Calculated properties

## orthorhombic SnPbHf2O6 [Amm2], -1% biaxial strain in the (010) plane
SevenNet-0 (machine-learned potential) results
cell volume per atom: 14.4 Å^3/atom

## trigonal YNdO3 [P3m1], at 8 GPa
PBE results
cell volume per atom: 13.7 Å^3/atom

## monoclinic Sn6Ge5Si [Cm]
PBE results
cell volume per atom: 29.7 Å^3/atom

## orthorhombic GaIn5N6 [Amm2]
PBEsol results
cell volume per atom: 14.2 Å^3/atom

## c-BP
PBE results
cell volume per atom: 11.7 Å^3/atom
expt.: volume 11.77 Å³/atom (diffraction)

## trigonal HfSnS4 [P-3m1], +1.6% uniaxial strain along [11-20]
rev-vdW-DF2 results
cell volume per atom: 22.7 Å^3/atom

## monoclinic TaVH [Cm], -2% biaxial strain in the (001) plane
PBEsol results
cell volume per atom: 10.9 Å^3/atom

## tetragonal Ba2TiSnO6 [P4/mmm]
SevenNet-l3i5 (machine-learned potential) results
cell volume per atom: 13.9 Å^3/atom

## InAl2N3 [Cc], -0.75% biaxial strain in the (010) plane
PET-MAD-S 1.6 (machine-learned potential) results
cell volume per atom: 11.8 Å^3/atom

## orthorhombic In4SbBi3 [Pmma], Pmma order with 25% unlike pairs
PBE results
cell volume per atom: 30.7 Å^3/atom

## In2Ga2P3As [R3m], +2% uniaxial strain along [0001]
r2SCAN results
cell volume per atom: 23.9 Å^3/atom

## MgSnO3 [Pm-3m]
PBE results
cell volume per atom: 13.0 Å^3/atom

## hexagonal LaAl3C3 [P63/mmc], at 9 GPa
PBEsol results
cell volume per atom: 12.6 Å^3/atom

## rhombohedral Rh2Pt [R32]
vdW-DF results
cell volume per atom: 15.4 Å^3/atom

## low cristobalite (SiO2)
SevenNet-l3i5 (machine-learned potential) results
cell volume per atom: 15.4 Å^3/atom
expt.: volume 14.36 Å³/atom (301 K, diffraction)

## orthorhombic WB4 [Immm], -0.75% biaxial strain in the (001) plane
PBEsol results
cell volume per atom: 8.3 Å^3/atom
expt.: unstrained WB4 (P63/mmc): volume 7.42 Å³/atom (diffraction)

## orthorhombic CuBiPCl [Pmn21]
PW91 results
cell volume per atom: 24.3 Å^3/atom

## cubic MgLa2S4 [Fd-3m], at 3 GPa
PET-OMat-S (machine-learned potential) results
cell volume per atom: 26.9 Å^3/atom

## Zr5CN4 [R-3m]
PET-OMat-S (machine-learned potential) results
cell volume per atom: 12.3 Å^3/atom

## orthorhombic ordered Ba0.5Sr0.5RuO3 [Amm2], +0.5% biaxial strain in the (010) plane
PBE results
cell volume per atom: 13.2 Å^3/atom

## tetragonal Zr2CN [P4/mmm], -1.5% biaxial strain in the (100) plane
PET-MAD-S 1.6 (machine-learned potential) results
cell volume per atom: 12.3 Å^3/atom

## TiO2(B) [C2/m], at 6 GPa
r2SCAN results
cell volume per atom: 11.6 Å^3/atom
expt.: TiO2 (P42/mnm) at ambient pressure: volume 10.41 Å³/atom (diffraction)

## ScAlTa2O8 [P2]
SevenNet-l3i5 (machine-learned potential) results
cell volume per atom: 11.2 Å^3/atom

## Sr2ZrSnO6 [C2/m], -0.75% biaxial strain in the (001) plane
SevenNet-0 (machine-learned potential) results
cell volume per atom: 14.0 Å^3/atom